With the study of adsorption in BEEF-vdW (on RPBE's structures), we obtain for a (11-1) slab of monoclinic WAl4 (Cm) (slab: large) a BEEF-vdW ensemble spread of the O* binding energy of 0.38 eV. Calculations on hexagonal Zn2Ti3O8 (P6_3mc) with DFT-r2SCAN yield a K_0 of 164 GPa. With DFT-r2SCAN, we obtain for ScPdAg2 (I4/mmm) a magnetic moment per atom of 0.00 μB/atom. With DFT-r2SCAN, we obtain for Bi8CuSi7O28 (P1) a ρ of 6.59 g/cc and a cohesive energy of the solid of 5.09 eV/atom. Calculations on a (221) slab of cubic Nb3Pd (Pm-3n) with DFT-r2SCAN yield a surface energy per unit area of 2.51 J/m2. Calculations on Ga2O3 (Pbcn) with r²SCANh yield a cell volume per atom of 9.3 A^3/atom. Experiment gives Ga2O3 (C2/m) a volume of 10.44 Å³/atom (273 K, diffraction). Calculations on a (001) slab of monoclinic SnIrSe (P2_1/c) with r²SCAN+rVV10 yield a surface energy per unit area of 1.29 J/m2. With DFT-r2SCAN, we obtain for Ba2Pt3 (R-3m) a ρ of 11.22 g/cc, a decomposition energy ΔE_d (compound minus competing phases) of 131 meV atom⁻¹, a cohesive energy of the solid of 4.99 eV/atom and a N(E_F) of 0.25 per eV per atom.